Computed values

Formula, Symmetry, Functional, V/N [Å^3/atom], measured
filled skutterudite LaFe4As12, Im-3, r2SCAN, 16.9, -
Sr₃Al₂N₄, "Pnna, no. 52", r2SCAN, 15.7, -
NiTi₂S₄, "C2/m, no. 12", r2SCAN, 16.3, -
CsFeMo2O8, P-3, r2SCAN+U, 18.4, -
Sr₂CaO₃, "Fddd, no. 70", r2SCAN, 16.0, -
Cs₂Co₃S₄, "Ibam, no. 72", r2SCAN, 24.6, volume = 24.73 Å³/atom (diffraction)
AgInSnSe₄, "Imma, no. 74", r2SCAN+rVV10, 25.7, -
Hf₂MoO₆, "P1̄, no. 2", r2SCAN+U, 11.2, -
Ag₂CuF₆, "P2₁/c, no. 14", r2SCAN, 13.6, -
quadruple perovskite TmCu3Fe4O12, Im-3, r2SCAN+U, 9.9, "volume = 9.69 Å³/atom (100 K, diffraction)"
SrGaAlTe₄, "P4/nbm, no. 125", r2SCAN+rVV10, 32.7, -
ZrNi₄P₂, "P4₂/mnm, no. 136", r2SCAN, 12.0, -